LAK predicts that the TiO₂(0 1 0) surface (Pnma, #62) (9.4 Å film) has an electron affinity of 4.26 eV. Measurements on TiO2 (phase not stated) find an electron affinity of 3.9 eV.
DFT (PBEsol) predicts that HfZrTi₂N₄ (Pmmm, #47) has a density of states within about 0.4 eV of the Fermi level of 0.391 states/eV per atom.
HSE06 hybrid DFT predicts that a sheet of Bi3SbTe6 (remark: doubtful) has an electron affinity of 4.35 eV.
DFT-LDA predicts that the SiC(112̄0) surface (R3̄m, #166) (9.2 Å film) has a surface energy of 2.76 J/m2. As measured, SiC (hexagonal, P63mc) has a mean surface energy of 3 J/m².
DFT (PBEsol) gives a substitutional Zr impurity at the Sc site in half-Heusler ScPtSb (1 in 16) a substitution energy of 1.21 eV.
DFT (PBE) gives HfSiO₄ (P2₁/c, #14) a lattice constant a of 5.370 Å, a lattice constant b of 4.610 Å, a lattice constant c of 5.356 Å, a density of 7.258 g/cm³, a mean distance to the nearest neighbour of 1.847 Å and a β of the conventional cell of 111.0 °. When HfSiO4 (hafnon, I41/amd) is measured, the density is 6.97 g/cm³ (calculated from X-ray cell, synthetic).
PET-MAD-S 1.6 (machine-learned potential) predicts that HfTiSiGe (Pm, #6) has a bulk modulus of 130 GPa.
DFT (PBE) gives Ba2PbTi3O9 (P3m1) a density of 6.400 g/cm³, a mean distance to the nearest neighbour of 2.042 Å, a lattice constant a of 5.711 Å, a lattice constant c of 7.068 Å, a mean distance from Ba to its 12 nearest neighbours of 2.872 Å and a mean distance from Pb to its 12 nearest neighbours of 2.875 Å.
PET-MAD-S 1.6 (machine-learned potential) predicts that RbKGeF6 (P3m1) has a lowest optical phonon at the zone centre (negative if imaginary) of 71.22 cm⁻¹.
AM05 predicts that PdAu (R3̄m, #166) (under +0.8% of biaxial strain in the (0001) plane ({111} on the underlying cubic axes)) (remark: doubtful) has a density of states within about 0.4 eV of the Fermi level of 0.681 states/eV per atom.
CHGNet 0.3.0 (machine-learned potential) gives Ag (Fm3̄m, #225) a volume of 18.0 Å³/atom. When Ag (Fm-3m) is measured, the volume is 17.05 Å³/atom (293 K, diffraction).
DFT (PBEsol) predicts that O substituting for N in rock-salt ScN (Fm-3m) (1 in 16) has a lattice constant a of 4.467 Å, a mean distance from the doped site to its 6 nearest neighbours of 2.268 Å and a change in volume per atom of -0.301 %.
rev-vdW-DF2 predicts that a sheet of CdI2-type HfSe₂ (5 layers) has an electron affinity of 5.34 eV.
DFT (PBE) predicts that rock-salt AlAs (Fm3̄m, #225) has a lattice constant a of 5.304 Å, a density of 4.537 g/cm³, a mean distance to the nearest neighbour of 2.652 Å and a shortest distance between two atoms of 2.652 Å. Experiment gives AlAs (zincblende, F-43m) a density of 3.717 g/cm³ (300 K).
DFT (PBEsol) gives a substitutional In impurity at the Ge site (4-fold site) in a sheet of Ge₂PbC₃ (under +1.2% of biaxial strain in its plane, 25% In) (remark: doubtful) a work function of 4.02 eV.
PET-OMAD-S (machine-learned potential) gives the AlB₃P₂As₂(112̄0) surface (R3m, #160) (3.4 Å film) a surface energy of 0.91 J/m2.
DFT (PBEsol) predicts that the ZrSiC₂(101̄0) surface (P6₃mc, #186) (5.7 Å film) (remark: doubtful: the gap is so narrow that the bands may be crossed or inverted) has a theoretical band gap of 0.09 eV.
DFT (PBEsol) gives a (100) film of CoCu4 (about 7 Å thick ({211} on the underlying cubic axes), with Ag for the outermost Cu) a net moment of 0.32 μB/atom.
PBE+D4 gives a (101) film of CuO (about 8 Å thick) a density of states within about 0.2 eV of the Fermi level of 0.695 states/eV per atom.
PBE+D3(BJ) predicts that a substitutional Sb impurity at the Te site in 1T-PtTe₂ (16.7% Sb) has a density of states within about 0.4 eV of the Fermi level of 0.307 states/eV per atom.
DFT (PBEsol) predicts that the zinc-blende BP(1 1 0) surface (F4̄3m, #216) (9.6 Å film) has an electron affinity of 5.17 eV.
rSCAN gives Sb2AsS2 (C2/m) a density of states within about 0.4 eV of the Fermi level of 0.027 states/eV per atom.
DFT (PBE) gives Cl substituting for Se in CdZnSeTe (Pmm2) (1 in 8) a lattice constant a of 4.435 Å, a lattice constant b of 4.389 Å, a lattice constant c of 6.208 Å, a mean distance from the doped site to its 4 nearest neighbours of 2.978 Å and a change in volume per atom of 2.140 %.
DFT-LDA predicts that a substitutional Sb impurity at the Ge site (site 6 of 7) in SnGe₇ (R3m, #160) (1 in 28) (remark: doubtful) has a density of states within about 0.4 eV of the Fermi level of 0.123 states/eV per atom.
PBE+D3(BJ) predicts that a sheet of brucite MgH₂O₂ (1 layer) has a theoretical band gap of 3.26 eV.
DFT-LDA gives Sb₂SeTe₂ (R3m, #160) a theoretical band gap of 0.17 eV. In the lab, Sb2SeTe2 (R-3m) shows a band gap of 0.34 eV (296 K, optical transmission).
DFT (PBEsol) gives the Na₃Li₃Cl₄I₂(1 1 0) surface (P2/m, #10) (10.4 Å film) a surface energy of 0.31 J/m2.
PBEsol+SOC gives a (001) film of RhGe (about 10 Å thick, with Sb for the outermost Ge) a density of states within about 0.2 eV of the Fermi level of 0.509 states/eV per atom.
rev-vdW-DF2 gives a substitutional Ta impurity at the Mo site (site 3 of 3) in WMo₃S₄Te₄ (Pm, #6) (1 in 6) a theoretical widest gap near the Fermi level of 0.430 eV and a theoretical gap between filled and empty levels of 0.000 eV.
PBE0@PBE gives a substitutional Te impurity at the Br site in BiBr₃ (P3̄1m, #162) (8.33% Te) (remark: doubtful) a theoretical widest gap near the Fermi level of 2.034 eV.
PET-OMat-S (machine-learned potential) predicts that the (001) surface of CsI (Fm-3m) (11.7 Å film) has a surface energy of 0.06 J/m2.
DFT-LDA predicts that a sheet of 1T-TiSe2 (P-3m1) (5 layers) has a work function of 5.61 eV.